DFT results

| Formula | Space group | Case | Theory | Calculated band gap [eV] | measured |
|---|---|---|---|---|---|
| delta-gallium selenide | - | ultrathin sheet, 4 layers | HSE06@PBE | 1.80 | GaSe (P63mc): band gap = 3.5 eV (film, 1 layer, 77 K, scanning tunnelling spectroscopy) |
| InGa3AlP5 | R3m | (11-20) facet, 3.9 Å film | HSE | 2.71 | - |